crystal	symmetry	case	functional	remark	result	measured
GaAlN2	P3m1	-	Boltzmann equation in r2SCAN	-	share of the lattice thermal conductivity that is tunnelling between modes at 300 K by the Boltzmann equation in r2SCAN 0.00 %; ratio of the best direction's lattice thermal conductivity to the worst's at 300 K by the Boltzmann equation in r2SCAN 1.60; lattice thermal conductivity in its worst direction at 300 K by the Boltzmann equation in r2SCAN 132.81 W/(m K); mean width of the phonons, as a share of their frequency, in r2SCAN at 300 K 0.3 %; mean lattice thermal conductivity at 300 K by the Boltzmann equation in r2SCAN 186.23 W/(m K)	-
SrMg2N2	P-3m1	-	HSE	-	calculated least direct gap 2.95 eV; density 3.83 g/cm³; energy above competing phases -22 meV/atom	-
C-type scandium sesquioxide	-	-	HSE06, on the structure from r2SCAN, of the electrons alone, at long wavelengths	-	refractive index in HSE06 1.978; birefringence in HSE06 0.000	refractive index = 1.88 (at 550 nm)
trigonal V3Mn2O8	P31c	-	r2SCAN+U with the gap of HSE06, with independent particles	-	film's extinction coefficient k at 193 nm 0.81; film's refractive index n at 193 nm 2.00	-
PdAg	Pm-3m	-	r2SCAN, with independent particles	-	film's extinction coefficient k at 193 nm 1.19; film's refractive index n at 193 nm 1.05; thickness for an optical density of 3 at 193 nm 94 nm	-
orthorhombic NiYGe3	Cmmm	-	r²SCAN	-	volume 18 Å³ per atom	-
monoclinic Sn4Ni3	C2/m	-	r²SCAN	-	volume 18 Å³ per atom	volume = 17.86 Å³/atom (diffraction)
Ca2In2S5	P-3m1	-	r²SCAN	-	bulk modulus 32 GPa	-
double perovskite MoNiBa2O6	Fm-3m	temperature: 300, grain: 50, mass of: Ba, mass: 87.6	Boltzmann equation in r2SCAN+U, with Ba's mass set to 87.6	without scattering by spins	lattice thermal conductivity along b at 300 K by the Boltzmann equation in r2SCAN+U, with one element's mass changed 7.63 W/(m K); lattice thermal conductivity along c at 300 K by the Boltzmann equation in r2SCAN+U, with one element's mass changed 7.63 W/(m K); mean lattice thermal conductivity in grains of 50 nm at 300 K by the Boltzmann equation in r2SCAN+U, with one element's mass changed 4.63 W/(m K)	-
(10-10) hexagonal Zr5CSb3 surface	P63/mcm	-	r²SCAN	-	work function 4.2 eV	-
orthorhombic Nd5AsSe4	Immm	-	r²SCAN	4f moments left out	net magnetic moment 0.0 μB per atom	-
olivine-type Mn2SiS4	Pnma	-	HSE	-	calculated band gap 2.5 eV	-
YMoN3	C2/c	-	r²SCAN	-	bulk modulus 60 GPa	-
chalcopyrite ZnSiP2	I-42d	-	r²SCAN	-	lattice thermal conductivity along a at 300 K by the Boltzmann equation in r2SCAN 27.62 W/(m K); lattice thermal conductivity along b at 300 K by the Boltzmann equation in r2SCAN 27.62 W/(m K); lattice thermal conductivity along c at 300 K by the Boltzmann equation in r2SCAN 27.85 W/(m K); free path beyond which half of the heat is carried at 300 K by the Boltzmann equation in r2SCAN 515.4 nm; mean lattice thermal conductivity with one isotope of each element at 300 K by the Boltzmann equation in r2SCAN 28.67 W/(m K); share of the heat-carrying phonons' scattering that is by four-phonon collisions at 300 K by the Boltzmann equation in r2SCAN 5.9 %	-
K3SbTe3	P213	-	r²SCAN	-	volume 41 Å³ per atom	volume = 40.09 Å³/atom (diffraction)
Heusler GaFeCo2	-	-	r2SCAN+DMFT at 600 K with a fixed double counting	-	resistivity's change with a tenth of the assumed scattering rate 8 %; paramagnet's power factor at 600 K by DMFT 1.6 μW/(cm K²); electrons' thermal conductivity at 600 K by DMFT 8.99 W/(m K)	-